{"compound": "Ge₂SnSi₃N₈", "space_group": "Cm, monoclinic", "method": "DFT-HSE06", "remark": "doubtful: it includes the strain energy of another functional's geometry", "ΔH_mix relative to GeSi₂N₄ (R3m) and GeSn₂N₄ (R3m) [meV atom⁻¹]": 108.6}
{"compound": "NbTiC₂", "space_group": "P4/mmm, tetragonal", "system": "(110) surface plane, 6.6 Å film", "method": "DFT-r2SCAN", "D(E) averaged from about 0.2 eV below to about 0.2 eV above EF [states/eV per atom]": 0.258}
{"compound": "PbGeCSi", "space_group": "R3m, rhombohedral", "system": "P_C, 25% P", "method": "DFT-PBE", "unit cell dimension a [Å]": 3.967, "unit-cell parameter c [Å]": 19.39, "average distance from the dopant atom to the nearest neighboring atom [Å]": 2.237, "relative change in mean atomic volume [%]": 7.503}
{"compound": "AgTeSe2", "space_group": "I4/mmm", "method": "PET-OMAD-S (machine-learned potential)", "volume [A^3/atom]": 23}
{"compound": "WN", "space_group": "P6₃mc, hexagonal", "system": "(101̄0) surface plane, 10.1 Å film", "method": "DFT-PBE", "average nearest-neighbor distance [Å]": 1.998, "distance between the top and bottom atomic planes of the slab [Å]": 8.773, "closest atom–atom distance [Å]": 1.963}
{"compound": "NbVCN", "space_group": "P3m1, trigonal", "method": "DFT-PBE", "volume [A^3/atom]": 10}
{"compound": "InTe", "space_group": "R3m, rhombohedral", "system": "freestanding sheet, 1 layer", "method": "PBE+D3(BJ)", "enthalpy of formation [eV atom⁻¹]": -0.2}
{"compound": "brookite TiO₂", "method": "DFT-r2SCAN", "volume [A^3/atom]": 11, "lab value": "volume 10.72 Å³/atom (diffraction)"}
{"compound": "SnSb2Se2Te2", "space_group": "Cm", "method": "rVV10", "remark": "doubtful: the gap is so narrow that the bands may be crossed or inverted", "calculated bandgap energy [eV]": 0.0}
{"compound": "TaHf₂C₃", "space_group": "C2/m, monoclinic", "method": "PET-OMAD-S (machine-learned potential)", "B0 [GPa]": 257}
{"compound": "GaAs", "system": "(110) surface plane, 4.1 Å film", "method": "HSE06@PBE", "calculated Eg^dir [eV]": 2.434, "lab value": "bulk GaAs (ZnS type, F-43m): band gap 1.35 eV (298 K)"}
{"compound": "RuCo", "space_group": "P4/mmm, tetragonal", "system": "(110) surface plane, 3.6 Å film", "method": "r2SCAN+rVV10", "remark": "doubtful: it includes the strain energy of another functional's geometry", "E_surf [J/m2]": 2.9}